Relaxed structures from a DFT study of Cd on Ge's site in GeSe (Pnma)

They can include metastable forms and reference structures, such as a clean host or a free molecule. Learned potentials proposed many of the starting structures, and made any amorphous part.

A periodic cell (CdGe23Se24), relaxed in r2SCAN+rVV10:
48
Lattice="0 -3.7969 -9.0978 0 -11.3908 0 -10.9665 0 -4.5489" pbc="T T T"
Ge -9.616 -10.385 -13.085
Ge -9.645 -6.65 -13.095
Cd -10.055 -14.179 -12.927
Se -9.251 -8.508 -11.428
Se -9.387 -4.861 -11.355
Se -9.385 -12.139 -11.314
Ge -6.898 -12.269 -10.889
Ge -6.889 -4.697 -10.918
Ge -6.749 -8.474 -10.828
Ge -1.299 -8.567 -9.552
Se -7.102 -10.373 -9.151
Se -7.069 -6.583 -9.156
Se -7.167 -2.81 -9.233
Se -3.78 -12.407 -9.002
Se -3.778 -8.597 -8.997
Se -3.732 -4.796 -9.042
Ge -9.579 -10.39 -8.639
Ge -9.555 -6.623 -8.636
Ge -9.616 -2.837 -8.617
Ge -4.188 -2.94 -7.357
Ge -4.148 -10.505 -7.32
Ge -4.131 -6.697 -7.341
Se -9.31 -12.316 -6.966
Se -9.302 -8.497 -6.907
Se -9.28 -4.728 -6.937
Se -1.65 -6.668 -6.753
Se -1.675 -10.473 -6.718
Se -1.703 -2.878 -6.673
Ge -6.861 -12.233 -6.285
Ge -6.854 -8.513 -6.28
Ge -6.829 -4.685 -6.281
Ge -1.376 -12.345 -5.015
Ge -1.354 -8.562 -5.045
Ge -1.272 -4.799 -5.046
Se -7.419 -10.392 -4.682
Se -7.161 -6.59 -4.604
Se -7.199 -2.778 -4.633
Se -3.861 -12.42 -4.496
Se -3.847 -8.565 -4.51
Se -3.749 -4.804 -4.418
Ge -4.277 -10.494 -2.868
Ge -4.146 -6.716 -2.773
Ge -4.111 -2.91 -2.76
Se -1.774 -10.451 -2.31
Se -1.599 -2.857 -2.161
Se -1.635 -6.702 -2.144
Ge -1.356 -8.648 -0.575
Ge -1.314 -0.886 -0.608

A periodic cell (CdGe23Se24, charge -2), relaxed in r2SCAN+rVV10 with forces of up to 0.15 eV/Å left:
48
Lattice="0 -3.7969 -9.0978 0 -11.3908 0 -10.9665 0 -4.5489" pbc="T T T"
Cd -10.151 -14.157 -13.064
Ge -9.667 -10.371 -12.977
Ge -9.672 -6.585 -12.981
Se -9.193 -8.475 -11.353
Se -9.29 -12.18 -11.292
Se -9.262 -4.776 -11.309
Ge -6.829 -12.25 -10.816
Ge -6.794 -4.683 -10.833
Ge -6.677 -8.467 -10.745
Se -7.037 -10.369 -9.062
Se -3.739 -8.598 -9.05
Se -7.016 -6.568 -9.078
Se -7.109 -2.778 -9.143
Se -3.584 -12.433 -9.032
Se -3.483 -4.743 -8.988
Ge -9.566 -10.374 -8.706
Ge -9.54 -6.582 -8.717
Ge -9.609 -2.794 -8.668
Ge -4.027 -10.54 -7.391
Ge -3.999 -6.647 -7.374
Ge -4.042 -2.905 -7.345
Se -9.357 -12.284 -6.983
Se -9.305 -8.471 -6.975
Se -9.351 -4.689 -6.979
Se -1.617 -10.484 -6.668
Se -1.613 -6.686 -6.621
Se -1.656 -2.911 -6.506
Ge -6.889 -12.19 -6.26
Ge -6.865 -8.498 -6.257
Ge -6.897 -4.655 -6.301
Ge -1.413 -8.576 -4.96
Ge -1.407 -12.383 -4.918
Ge -1.489 -4.801 -4.699
Se -7.384 -10.364 -4.638
Se -7.236 -6.562 -4.619
Se -4.029 -4.858 -4.608
Se -7.235 -2.765 -4.626
Se -3.917 -12.365 -4.508
Se -3.923 -8.64 -4.498
Ge -4.264 -6.716 -2.851
Ge -4.285 -2.951 -2.895
Ge -4.173 -10.521 -2.758
Se -1.771 -6.662 -2.366
Se -1.829 -2.942 -2.405
Se -1.617 -10.449 -2.318
Ge -1.338 -4.761 -0.736
Ge -1.078 -8.684 -0.624
Ge -0.897 -0.777 -0.632

A periodic cell (CdGe23Se24, charge -1, atomic moments summing to 0.6 μB), relaxed in r2SCAN+rVV10 with forces of up to 0.12 eV/Å left:
48
Lattice="0 -3.7969 -9.0978 0 -11.3908 0 -10.9665 0 -4.5489" pbc="T T T"
Cd -10.102 -14.179 -13.106
Ge -9.634 -10.382 -13.038
Ge -9.654 -6.6 -13.04
Se -9.233 -8.488 -11.401
Se -9.334 -12.178 -11.332
Se -9.323 -4.797 -11.346
Ge -6.865 -12.255 -10.86
Ge -6.846 -4.684 -10.88
Ge -6.73 -8.459 -10.791
Se -7.115 -2.788 -9.19
Se -7.068 -10.362 -9.116
Se -7.041 -6.568 -9.118
Se -3.695 -12.413 -9.014
Se -3.712 -8.586 -9.027
Se -3.621 -4.767 -9.008
Ge -9.568 -10.385 -8.668
Ge -9.546 -6.599 -8.665
Ge -9.592 -2.81 -8.659
Ge -4.098 -10.504 -7.367
Ge -4.05 -6.684 -7.357
Ge -4.11 -2.912 -7.344
Se -9.302 -12.304 -6.983
Se -9.299 -4.698 -6.96
Se -9.292 -8.486 -6.937
Se -1.66 -10.473 -6.688
Se -1.623 -6.671 -6.665
Se -1.667 -2.88 -6.603
Ge -6.849 -12.217 -6.272
Ge -6.847 -8.498 -6.27
Ge -6.854 -4.664 -6.284
Ge -1.389 -12.352 -4.966
Ge -1.386 -8.58 -4.98
Ge -1.38 -4.798 -4.901
Se -7.359 -10.377 -4.663
Se -7.19 -6.568 -4.609
Se -7.207 -2.77 -4.62
Se -3.883 -12.391 -4.486
Se -3.891 -8.595 -4.502
Se -3.884 -4.813 -4.48
Ge -4.239 -10.502 -2.811
Ge -4.195 -6.714 -2.796
Ge -4.145 -2.908 -2.785
Se -1.707 -10.445 -2.288
Se -1.674 -6.675 -2.251
Se -1.639 -2.881 -2.254
Ge -1.229 -8.635 -0.576
Ge -1.246 -4.774 -0.584
Ge -1.145 -0.849 -0.595

A periodic cell (CdGe23Se24), relaxed in r2SCAN+rVV10:
48
Lattice="0 -3.7969 -9.0978 0 -11.3908 0 -10.9665 0 -4.5489" pbc="T T T"
Cd -9.86 -14.187 -13.009
Se -9.203 -8.516 -11.424
Se -9.365 -4.86 -11.371
Se -9.331 -12.156 -11.343
Ge -6.85 -12.284 -10.865
Ge -6.863 -4.709 -10.905
Ge -6.7 -8.482 -10.821
Ge -1.259 -8.574 -9.541
Se -7.035 -6.584 -9.155
Se -7.145 -2.827 -9.216
Se -7.06 -10.384 -9.139
Se -3.732 -12.417 -8.98
Se -3.74 -8.594 -8.989
Se -3.686 -4.8 -9.02
Ge -9.536 -10.4 -8.625
Ge -9.518 -6.643 -8.611
Ge -9.596 -2.839 -8.59
Ge -4.101 -10.508 -7.315
Ge -4.095 -6.698 -7.329
Ge -4.11 -2.945 -7.319
Se -9.244 -12.314 -6.939
Se -9.241 -8.521 -6.887
Se -9.238 -4.745 -6.926
Se -1.638 -10.474 -6.687
Se -1.618 -6.683 -6.72
Se -1.639 -2.88 -6.665
Ge -6.779 -12.276 -6.301
Ge -6.766 -8.502 -6.292
Ge -6.783 -4.689 -6.266
Ge -1.334 -12.355 -4.996
Ge -1.334 -8.571 -5.004
Ge -1.227 -4.799 -5.033
Se -7.242 -10.402 -4.7
Se -7.101 -6.603 -4.595
Se -7.161 -2.787 -4.616
Se -3.821 -12.429 -4.489
Se -3.826 -8.573 -4.49
Se -3.711 -4.8 -4.407
Ge -9.56 -6.59 -3.995
Ge -9.621 -2.869 -3.994
Ge -4.254 -10.509 -2.854
Ge -4.121 -6.71 -2.763
Ge -4.071 -2.91 -2.749
Se -1.742 -10.459 -2.285
Se -1.609 -6.705 -2.132
Se -1.562 -2.865 -2.146
Ge -1.308 -8.65 -0.558
Ge -1.268 -0.896 -0.585

A periodic cell (CdGe23Se24), relaxed in r2SCAN+rVV10 with forces of up to 0.11 eV/Å left:
48
Lattice="0 -3.7969 -9.0978 0 -11.3908 0 -10.9665 0 -4.5489" pbc="T T T"
Cd -9.776 -14.148 -13.012
Se -9.27 -8.477 -11.485
Se -9.382 -12.108 -11.367
Se -9.413 -4.849 -11.415
Ge -6.896 -12.237 -10.893
Ge -6.779 -8.458 -10.868
Ge -6.906 -4.691 -10.923
Ge -1.315 -8.554 -9.592
Se -7.204 -2.789 -9.25
Se -7.126 -10.345 -9.169
Se -7.103 -6.567 -9.194
Se -3.77 -4.791 -9.071
Se -3.791 -12.395 -9.035
Se -3.792 -8.581 -9.042
Ge -9.601 -10.373 -8.629
Ge -9.584 -6.62 -8.616
Ge -9.647 -2.809 -8.606
Ge -4.154 -10.49 -7.365
Ge -4.149 -6.689 -7.375
Ge -4.172 -2.923 -7.377
Se -9.279 -12.28 -6.951
Se -9.287 -8.498 -6.891
Se -9.279 -4.714 -6.945
Se -1.688 -10.461 -6.752
Se -1.67 -6.659 -6.78
Se -1.693 -2.866 -6.732
Ge -6.799 -12.252 -6.351
Ge -6.796 -8.455 -6.337
Ge -6.81 -4.664 -6.303
Ge -1.378 -12.346 -5.058
Ge -1.356 -8.553 -5.079
Ge -1.297 -4.775 -5.087
Se -7.2 -10.367 -4.747
Se -7.183 -2.758 -4.657
Se -7.141 -6.572 -4.627
Se -3.854 -12.407 -4.528
Se -3.836 -8.561 -4.523
Se -3.771 -4.798 -4.46
Ge -9.653 -2.832 -4.068
Ge -9.607 -6.558 -4.046
Ge -4.263 -10.49 -2.885
Ge -4.14 -6.705 -2.8
Ge -4.128 -2.903 -2.806
Se -1.76 -10.454 -2.304
Se -1.642 -6.687 -2.173
Se -1.629 -2.855 -2.198
Ge -1.355 -8.627 -0.58
Ge -1.336 -0.908 -0.6

A periodic cell (CdGe47Se48), relaxed in r2SCAN+rVV10:
96
Lattice="-10.9665 0 9.0978 10.9665 0 9.0978 0 11.3908 9.0978" pbc="T T T"
Se -1.664 0.946 2.382
Ge -1.393 2.873 4.052
Se 3.802 0.963 4.452
Ge 1.32 0.966 5.046
Ge 1.325 4.792 5.073
Ge -4.168 0.946 6.293
Se 1.588 2.862 6.752
Se 1.601 6.677 6.802
Se -1.666 0.95 6.856
Se -1.655 4.766 6.868
Ge 4.083 2.865 7.308
Ge -1.39 2.852 8.555
Ge -1.379 6.659 8.578
Se -7.233 0.969 9.018
Se 3.852 0.962 9.014
Se 3.839 4.747 9.027
Se 7.142 2.827 9.139
Se -3.894 2.854 9.12
Se -3.885 6.662 9.116
Ge 1.356 0.963 9.602
Ge 1.343 4.732 9.608
Cd -9.887 0.987 9.743
Ge 1.319 8.514 9.651
Ge 6.816 0.947 10.847
Ge -4.176 0.952 10.819
Ge 6.805 4.737 10.825
Ge -4.177 4.757 10.816
Ge -4.166 8.545 10.826
Se 1.609 2.846 11.314
Se 1.598 6.604 11.32
Se -1.665 0.95 11.375
Se -9.456 3.027 11.423
Se -1.667 4.749 11.375
Se -1.674 8.542 11.411
Se 1.503 10.315 11.406
Ge 4.007 10.435 11.849
Ge -6.955 2.892 11.86
Ge 4.108 2.861 11.895
Ge 4.098 6.641 11.906
Ge -6.867 6.682 11.919
Ge -1.396 2.847 13.073
Ge -1.368 6.635 13.085
Ge -1.385 10.413 13.149
Se 3.843 0.961 13.596
Se -3.903 2.863 13.63
Se 3.819 4.743 13.602
Se -7.137 4.782 13.612
Se 3.826 8.54 13.598
Se -7.15 8.574 13.613
Se 7.073 2.861 13.7
Se -3.863 6.626 13.704
Se 7.096 6.661 13.693
Se -3.887 10.423 13.703
Ge 1.354 0.963 14.167
Ge 1.314 4.747 14.186
Ge 1.324 8.527 14.165
Ge -4.241 0.948 15.293
Ge -4.143 4.717 15.383
Ge 6.807 4.764 15.397
Ge -4.154 8.521 15.404
Ge 6.813 8.568 15.369
Se -1.727 0.941 15.849
Se 1.59 10.455 15.845
Se 1.635 2.843 15.876
Se 1.601 6.639 15.889
Se -1.615 4.703 15.974
Se -1.65 8.522 15.974
Se 9.337 8.578 15.965
Ge 4.092 6.637 16.446
Ge 4.085 10.451 16.405
Ge 4.137 2.845 16.481
Ge -6.871 6.682 16.453
Ge -6.834 10.479 16.483
Ge -1.364 2.765 17.581
Ge 9.589 10.502 17.59
Ge -1.379 6.629 17.686
Ge -1.394 10.44 17.657
Se 3.838 8.566 18.123
Se 3.824 4.758 18.173
Se -3.887 6.625 18.215
Se -7.141 8.563 18.176
Se -3.899 10.442 18.217
Se 7.126 10.456 18.236
Ge 1.343 8.585 18.704
Ge 1.321 4.813 18.75
Ge -4.181 8.533 19.91
Se 1.603 6.717 20.419
Se 1.607 10.469 20.41
Se -1.673 4.745 20.51
Se -1.67 8.54 20.467
Ge 4.103 10.451 20.998
Ge -1.373 6.657 22.181
Ge -1.394 10.441 22.166
Se -3.904 10.43 22.723
Ge 1.309 8.572 23.301
Se 1.628 10.481 24.987

A periodic cell (CdGe47Se48, charge -2), relaxed in r2SCAN+rVV10:
96
Lattice="-10.9665 0 9.0978 10.9665 0 9.0978 0 11.3908 9.0978" pbc="T T T"
Se -1.701 0.935 2.435
Ge -1.386 2.84 4.076
Se 3.864 0.96 4.492
Ge 1.377 0.949 5.038
Ge 1.382 4.764 5.042
Ge -4.135 0.931 6.329
Se 1.646 2.856 6.741
Se 1.639 6.663 6.797
Se -1.629 0.928 6.886
Se -1.642 4.715 6.858
Ge 4.147 2.858 7.324
Ge -1.331 6.679 8.468
Ge -1.367 2.841 8.571
Se 3.869 0.942 9.015
Se 3.883 4.745 9.037
Se -7.17 0.941 9.093
Se 7.206 2.764 9.084
Se -3.866 2.857 9.125
Se -3.831 6.682 9.109
Ge 1.368 0.949 9.584
Cd -10.03 0.975 9.604
Ge 1.379 4.733 9.601
Ge 1.353 8.551 9.731
Ge -4.178 0.93 10.801
Ge 6.791 0.908 10.767
Ge 6.878 4.649 10.782
Ge -4.12 4.786 10.816
Ge -4.079 8.623 10.77
Se 1.633 2.831 11.294
Se 1.639 6.584 11.34
Se -1.654 0.932 11.374
Se -1.623 4.751 11.393
Se -1.615 8.566 11.421
Se -9.376 2.958 11.465
Se 1.587 10.338 11.482
Ge 4.136 2.826 11.902
Ge -6.906 2.882 11.883
Ge 4.147 6.612 11.914
Ge -6.819 6.678 11.918
Ge 4.049 10.415 11.898
Ge -1.358 2.838 13.073
Ge -1.366 6.645 13.126
Ge -1.382 10.419 13.176
Se 3.842 0.943 13.614
Se 3.853 4.709 13.598
Se -7.076 4.792 13.631
Se 7.078 6.58 13.618
Se -3.877 6.662 13.641
Se 3.895 8.487 13.633
Se -7.122 8.567 13.608
Se -3.852 2.834 13.655
Se 7.076 2.83 13.728
Se -3.889 10.424 13.727
Ge 1.389 8.535 14.132
Ge 1.33 0.95 14.189
Ge 1.34 4.731 14.204
Ge 6.909 8.49 15.346
Ge -4.091 0.915 15.367
Ge -4.074 4.746 15.353
Ge 6.81 4.745 15.388
Ge -4.148 8.51 15.395
Se -1.561 0.957 15.833
Se -1.589 4.782 15.842
Se 9.378 8.451 15.782
Se 1.645 10.437 15.839
Se 1.637 2.834 15.891
Se 1.639 6.629 15.888
Se -1.637 8.529 15.957
Ge 4.153 10.433 16.409
Ge 4.157 2.791 16.529
Ge 4.131 6.607 16.452
Ge -6.839 6.693 16.468
Ge -6.815 10.491 16.539
Ge -1.16 2.728 17.587
Ge -1.326 6.594 17.599
Ge 10 10.602 17.557
Ge -1.365 10.41 17.671
Se 3.89 8.548 18.126
Se 3.871 4.727 18.193
Se -3.832 6.587 18.21
Se -7.103 8.564 18.21
Se -3.866 10.399 18.218
Se 7.297 10.488 18.19
Ge 1.386 8.557 18.689
Ge 1.365 4.745 18.805
Ge -4.122 8.473 19.917
Se 1.646 6.703 20.419
Se 1.637 10.454 20.383
Se -1.624 4.681 20.505
Se -1.625 8.501 20.501
Ge 4.133 10.449 21.006
Ge -1.373 6.611 22.236
Ge -1.367 10.415 22.174
Se -3.857 10.413 22.745
Ge 1.318 8.55 23.3
Se 1.61 10.445 24.994

A periodic cell (CdGe47Se48, charge -1, atomic moments summing to 0.5 μB), relaxed in r2SCAN+rVV10:
96
Lattice="-10.9665 0 9.0978 10.9665 0 9.0978 0 11.3908 9.0978" pbc="T T T"
Se -1.673 0.957 2.409
Ge -1.368 2.869 4.077
Se 3.843 0.954 4.492
Ge 1.361 0.956 5.065
Ge 1.372 4.78 5.076
Ge -4.137 0.952 6.33
Se 1.62 2.863 6.769
Se 1.629 6.675 6.819
Se -1.635 0.955 6.894
Se -1.628 4.764 6.886
Ge 4.119 2.86 7.339
Ge -1.358 2.865 8.586
Ge -1.344 6.678 8.569
Se 3.859 0.954 9.039
Se -7.156 0.954 9.083
Se -3.865 2.864 9.137
Se 3.867 4.742 9.059
Se -3.851 6.68 9.142
Se 7.155 2.821 9.158
Cd -9.94 0.954 9.612
Ge 1.363 0.955 9.62
Ge 1.37 4.734 9.635
Ge 1.35 8.535 9.719
Ge -4.177 0.953 10.824
Ge 6.841 4.724 10.842
Ge -4.142 4.772 10.837
Ge -4.126 8.579 10.841
Ge 6.799 0.953 10.858
Se 1.629 2.839 11.332
Se -1.654 0.954 11.396
Se -1.635 4.76 11.411
Se 1.63 6.595 11.358
Se -1.639 8.561 11.436
Se -9.409 2.959 11.455
Se 1.551 10.344 11.455
Ge 4.13 2.849 11.925
Ge -6.928 2.88 11.892
Ge 4.135 6.63 11.935
Ge -6.833 6.672 11.939
Ge 4.032 10.421 11.889
Ge -1.367 2.85 13.097
Ge -1.354 6.648 13.128
Ge -1.367 10.435 13.171
Se 3.858 0.954 13.626
Se 3.855 4.733 13.627
Se -7.091 4.783 13.644
Se 3.874 8.517 13.642
Se -7.112 8.567 13.63
Se -3.867 2.861 13.671
Se 7.095 2.862 13.736
Se -3.855 6.649 13.703
Se 7.11 6.652 13.701
Se -3.871 10.437 13.734
Ge 1.364 0.955 14.218
Ge 1.347 4.73 14.225
Ge 1.37 8.521 14.172
Ge -4.166 0.953 15.356
Ge -4.097 4.74 15.399
Ge 6.829 4.768 15.424
Ge -4.136 8.53 15.423
Ge 6.862 8.56 15.394
Se -1.655 0.955 15.913
Se 1.653 2.838 15.921
Se 1.63 6.629 15.916
Se 9.37 8.564 15.95
Se 1.622 10.439 15.865
Se -1.591 4.734 15.953
Se -1.627 8.533 15.986
Ge 4.12 10.442 16.433
Ge 4.169 2.819 16.531
Ge 4.12 6.621 16.483
Ge -6.848 6.681 16.487
Ge -6.797 10.482 16.534
Ge 9.689 10.523 17.645
Ge -1.281 2.777 17.651
Ge -1.338 6.622 17.669
Ge -1.361 10.436 17.686
Se 3.858 4.741 18.211
Se -3.847 6.623 18.241
Se -7.11 8.558 18.214
Se 3.868 8.557 18.153
Se -3.866 10.434 18.235
Se 7.157 10.481 18.255
Ge 1.371 8.565 18.731
Ge 1.353 4.762 18.815
Ge -4.139 8.525 19.937
Se 1.629 10.462 20.427
Se -1.637 4.737 20.533
Se 1.631 6.703 20.454
Se -1.633 8.538 20.509
Ge 4.128 10.45 21.023
Ge -1.353 6.652 22.226
Ge -1.366 10.449 22.196
Se -3.867 10.44 22.766
Ge 1.345 8.57 23.321
Se 1.652 10.462 25.018

A periodic cell (CdGe23Se24), relaxed in r2SCAN+rVV10:
48
Lattice="0 -3.7969 -9.0978 0 -11.3908 0 -10.9665 0 -4.5489" pbc="T T T"
Cd -9.674 -14.193 -13.063
Se -9.27 -8.507 -11.46
Se -9.373 -12.163 -11.375
Se -9.415 -4.853 -11.404
Ge -6.89 -12.266 -10.869
Ge -6.91 -4.718 -10.885
Ge -6.783 -8.482 -10.845
Ge -1.346 -12.413 -9.636
Ge -1.318 -8.558 -9.565
Ge -1.342 -4.721 -9.648
Se -7.116 -6.592 -9.166
Se -7.21 -2.809 -9.218
Se -7.129 -10.372 -9.15
Se -3.789 -12.401 -9.015
Se -3.798 -8.587 -9.019
Se -3.78 -4.794 -9.045
Ge -9.6 -10.411 -8.601
Ge -9.603 -6.631 -8.586
Ge -9.655 -2.825 -8.567
Ge -4.156 -6.696 -7.352
Ge -4.148 -10.499 -7.346
Ge -4.167 -2.922 -7.346
Se -9.258 -12.299 -6.905
Se -9.288 -8.529 -6.874
Se -9.287 -4.732 -6.908
Se -1.674 -6.667 -6.755
Se -1.678 -10.466 -6.736
Se -1.686 -2.871 -6.723
Ge -6.763 -12.293 -6.342
Ge -6.785 -8.465 -6.347
Ge -6.814 -4.686 -6.288
Ge -1.349 -12.357 -5.051
Ge -1.335 -8.559 -5.061
Ge -1.303 -4.775 -5.071
Se -7.108 -10.385 -4.75
Se -7.136 -6.599 -4.623
Se -7.17 -2.783 -4.632
Se -3.824 -12.412 -4.495
Se -3.808 -8.569 -4.49
Se -3.768 -4.802 -4.439
Ge -9.601 -6.591 -4.025
Ge -9.641 -2.854 -4.039
Ge -4.222 -10.498 -2.846
Ge -4.132 -6.712 -2.778
Ge -4.125 -2.906 -2.783
Se -1.73 -10.462 -2.257
Se -1.628 -2.861 -2.165
Se -1.638 -6.686 -2.149

A periodic cell (CdGe47Se48), relaxed in r2SCAN+rVV10:
96
Lattice="-10.9665 0 9.0978 10.9665 0 9.0978 0 11.3908 9.0978" pbc="T T T"
Se -1.639 0.948 2.345
Ge -1.371 2.865 4.023
Se 3.813 0.962 4.441
Ge 1.329 0.96 5.042
Ge 1.339 4.784 5.071
Ge -4.138 0.946 6.278
Se -1.635 0.949 6.845
Se 1.595 2.855 6.751
Se 1.604 6.669 6.806
Se -1.626 4.76 6.85
Ge 4.097 2.856 7.314
Ge -1.36 2.852 8.548
Ge -1.362 6.648 8.569
Se -7.065 0.966 8.988
Se 3.863 0.956 9.022
Se 3.854 4.741 9.036
Se 7.127 2.831 9.137
Se -3.869 2.853 9.111
Se -3.877 6.652 9.108
Ge 1.362 0.957 9.604
Ge 1.35 4.722 9.612
Ge 1.338 8.502 9.63
Cd -9.673 0.977 9.677
Ge -4.153 0.948 10.81
Ge 6.816 4.745 10.826
Ge -4.149 4.75 10.814
Ge -4.15 8.533 10.827
Ge 6.833 0.944 10.851
Se 1.611 2.837 11.322
Se 1.601 6.603 11.321
Se -1.639 0.948 11.383
Se -9.454 3.004 11.388
Se -1.639 4.745 11.384
Se -1.652 8.537 11.401
Se 1.508 10.319 11.372
Ge 4.02 10.426 11.843
Ge -6.946 2.896 11.852
Ge 4.112 2.862 11.905
Ge 4.103 6.636 11.904
Ge -6.863 6.68 11.914
Ge -1.386 2.842 13.088
Ge -1.36 6.635 13.09
Ge -1.368 10.421 13.126
Se 3.864 0.958 13.61
Se -3.897 2.855 13.641
Se 3.835 4.745 13.614
Se -7.121 4.776 13.608
Se 3.844 8.542 13.595
Se -7.141 8.564 13.624
Se 7.088 2.856 13.679
Se -3.863 6.626 13.692
Se 7.097 6.653 13.679
Se -3.877 10.428 13.682
Ge 1.368 0.957 14.188
Ge 1.323 4.735 14.208
Ge 1.338 8.53 14.164
Ge -4.201 0.945 15.321
Ge -4.127 4.72 15.383
Ge 6.831 4.754 15.387
Ge -4.133 8.527 15.392
Ge 6.83 8.556 15.37
Se 1.593 10.453 15.849
Se -1.691 0.942 15.889
Se 1.652 2.825 15.915
Se 1.603 6.641 15.893
Se -1.604 4.714 15.968
Se -1.625 8.526 15.961
Se 9.352 8.564 15.958
Ge 4.177 2.867 16.446
Ge 4.108 6.647 16.442
Ge 4.095 10.452 16.404
Ge -6.858 6.666 16.451
Ge -6.79 10.448 16.453
Ge -1.365 2.795 17.615
Ge 9.582 10.471 17.623
Ge -1.364 6.635 17.678
Ge -1.363 10.44 17.652
Se 3.858 8.567 18.127
Se 3.859 4.761 18.162
Se -3.88 6.631 18.208
Se -7.112 8.552 18.172
Se -3.871 10.437 18.203
Se 7.105 10.446 18.233
Ge 1.345 4.815 18.732
Ge 1.356 8.585 18.709
Ge -4.152 8.54 19.906
Se 1.603 6.71 20.419
Se 1.612 10.467 20.421
Se -1.654 4.753 20.498
Se -1.642 8.541 20.476
Ge 4.112 10.445 21.008
Ge -1.365 6.655 22.187
Ge -1.386 10.442 22.183
Se -3.899 10.43 22.734
Ge 1.312 8.574 23.319
Se 1.651 10.488 25.025

A periodic cell (CdGe47Se48), relaxed in r2SCAN+rVV10:
96
Lattice="-10.9665 0 9.0978 10.9665 0 9.0978 0 11.3908 9.0978" pbc="T T T"
Se -1.643 0.951 2.358
Ge -1.376 2.87 4.035
Se 3.813 0.971 4.447
Ge 1.328 0.967 5.045
Ge 1.335 4.796 5.077
Ge -4.146 0.948 6.285
Se 1.59 2.863 6.754
Se 1.601 6.683 6.81
Se -1.642 0.954 6.852
Se -1.632 4.765 6.856
Ge 4.091 2.868 7.313
Ge -1.373 2.857 8.555
Ge -1.367 6.655 8.572
Se -7.113 0.976 9
Se 3.863 0.965 9.021
Se 3.853 4.751 9.037
Se 7.135 2.83 9.139
Se -3.882 2.854 9.115
Se -3.882 6.658 9.111
Ge 1.362 0.964 9.604
Ge 1.349 4.733 9.611
Ge 1.334 8.514 9.639
Cd -9.735 0.987 9.695
Ge -4.159 0.951 10.817
Ge 6.816 4.744 10.827
Ge -4.157 4.755 10.815
Ge -4.152 8.538 10.829
Ge 6.83 0.946 10.853
Se 1.609 2.846 11.32
Se 1.599 6.612 11.323
Se -1.644 0.952 11.382
Se -9.454 3.016 11.403
Se -1.645 4.751 11.382
Se -1.654 8.541 11.406
Se 1.506 10.326 11.385
Ge 4.016 10.436 11.848
Ge -6.947 2.906 11.859
Ge 4.11 2.868 11.905
Ge 4.103 6.644 11.905
Ge -6.862 6.692 11.92
Ge -1.39 2.848 13.086
Ge -1.361 6.638 13.091
Ge -1.372 10.421 13.135
Se 3.863 0.964 13.61
Se -3.901 2.86 13.64
Se -7.123 4.789 13.616
Se 3.833 4.753 13.613
Se 3.842 8.547 13.598
Se -7.141 8.575 13.628
Se 7.082 2.858 13.685
Se -3.864 6.629 13.697
Se 7.095 6.657 13.681
Se -3.882 10.43 13.688
Ge 1.366 0.963 14.185
Ge 1.32 4.746 14.201
Ge 1.335 8.537 14.166
Ge -4.209 0.948 15.316
Ge -4.129 4.722 15.387
Ge 6.824 4.758 15.389
Ge -4.138 8.529 15.397
Ge 6.825 8.56 15.371
Se -1.696 0.943 15.88
Se 1.645 2.838 15.904
Se 1.601 6.647 15.893
Se 1.588 10.46 15.853
Se -1.602 4.713 15.974
Se -1.631 8.527 15.968
Se 9.351 8.572 15.96
Ge 4.103 6.652 16.446
Ge 4.091 10.461 16.403
Ge 4.164 2.869 16.46
Ge -6.862 6.683 16.455
Ge -6.799 10.466 16.468
Ge -1.36 2.787 17.609
Ge 9.586 10.48 17.619
Ge -1.37 6.636 17.687
Ge -1.373 10.443 17.657
Se 3.857 8.576 18.127
Se 3.853 4.769 18.169
Se -3.886 6.633 18.21
Se -7.117 8.564 18.179
Se -3.883 10.444 18.206
Se 7.11 10.45 18.236
Ge 1.341 4.822 18.744
Ge 1.356 8.591 18.71
Ge -4.159 8.544 19.908
Se 1.603 6.721 20.424
Se 1.611 10.474 20.421
Se -1.656 4.754 20.503
Se -1.647 8.545 20.473
Ge 4.112 10.452 21.008
Ge -1.366 6.661 22.187
Ge -1.389 10.444 22.18
Se -3.903 10.432 22.732
Ge 1.311 8.583 23.317
Se 1.647 10.493 25.021
